How well do first-principles methods describe C4O8N8Cl4 (P21/c)?

### Volume
| source | value | notes |
|---|---|---|
| r2SCAN+rVV10 | 13.78 Å³/atom | calculated |
| measured | 14.42 Å³/atom | 150 K, diffraction |